Calculated properties

B₆P (boron subphosphide) (R3̄m, no. 166) was studied in B3LYP, where its average volume per atom equals 8.8 Å^3/atom.
B2 AgSc (Pm3̄m, no. 221) was studied in PBE+D3, where its average volume per atom equals 19.4 Å^3/atom. When it is measured, the volume is 19.86 Å³/atom (diffraction).
Heusler Pd2ZrAl (Fm-3m) was studied in revTPSS, where its average volume per atom equals 16.4 Å^3/atom.
Within OFR2, Ge₂Na₂Se₆Zn (I4/mcm, no. 140) is found to have an average volume per atom of 25.3 Å^3/atom. In the lab, it shows a volume of 25.62 Å³/atom (293 K, diffraction).